Simulation summary

formula & symmetry & theory & bulk modulus B$_0$ [GPa] & experiment \\
\hline
ordered Sr$_{0.5}$Ca$_{0.5}$MoO$_4$ & I-4, #82 & SevenNet-l3i5 (machine-learned potential) & 66 & - \\
ordered K$_{0.5}$Na$_{0.5}$ZnF$_3$ & Fm-3m, #225 & PBE & 72 & - \\
ordered Cd$_{0.75}$Hg$_{0.25}$S$_{0.5}$Se$_{0.5}$ & Cm, #8 & PBE & 48 & - \\
Si (silicon) & - & WC & 94 & bulk modulus 98.8 GPa (300 K) \\
Co$_7$Si$_6$Zr$_4$ & Im-3m, #229 & PET-OMat-S (machine-learned potential) & 176 & - \\
ordered In$_{0.5}$Al$_{0.25}$Ga$_{0.25}$N & Pm, #6 & LDA & 171 & - \\
ordered Ta$_{0.75}$Nb$_{0.25}$SiC$_2$ & P3m1, #156 & PET-MAD-S 1.6 (machine-learned potential) & 210 & - \\
N$_5$Sc$_4$Y & I4/m, #87 & PET-MAD-S 1.6 (machine-learned potential) & 179 & - \\
ordered Zn$_{0.5}$Cd$_{0.5}$SnO$_3$ & Cm, #8 & PBE & 100 & - \\
Ge$_6$PbSi$_4$Sn & P1, #1 & GFN1-xTB (tight binding) & 70 & - \\
Ba$_2$O$_9$SrTi$_3$ & P-3m1, #164 & rigid-ion Morse (force field) & 164 & - \\
Co$_2$Fe$_2$Ni$_3$Pt & I4mm, #107 & EAM (force field) & 171 & - \\
AlRu$_3$Sc$_2$ & P-3m1, #164 & PET-MAD-S 1.6 (machine-learned potential) & 154 & - \\
Ag$_3$BiIn$_2$O$_6$ & C2/m, #12 & PBE & 100 & - \\
ordered Ga$_{0.5}$Al$_{0.5}$As$_{0.5}$Sb$_{0.5}$ & P3m1, #156 & PET-OMat-S (machine-learned potential) & 54 & - \\
rock-salt ScN & Fm-3m & r2SCAN & 212 & bulk modulus 221 GPa (powder, synchrotron XRD in a diamond anvil cell to 53.9 GPa) \\
HfGeO$_4$ (hafnium germanate) & P2/c, #13 & MACE-MPA-0 (machine-learned potential) & 165 & HfGeO4 (I41/a): bulk modulus 242 GPa \\
C$_2$SiZr & P6$_3$mc, #186 & PBE & 157 & - \\
Y2PS & P4/mmm & PBE & 91 & - \\
Ge$_3$NiPd$_2$PtSi & Pm, #6 & PET-OMat-S (machine-learned potential) & 131 & - \\
Ta3NbCr2N6 & P3 & SevenNet-0 (machine-learned potential) & 229 & - \\
ordered In$_{0.75}$Ga$_{0.25}$P & P-43m, #215 & PET-OMat-S (machine-learned potential) & 62 & - \\
FePd (iron palladium) & R-3m, #166 & MACE-MPA-0 (machine-learned potential) & 164 & - \\
ordered CdSe$_{0.2}$Te$_{0.8}$ & R3m, #160 & SevenNet-l3i5 (machine-learned potential) & 36 & - \\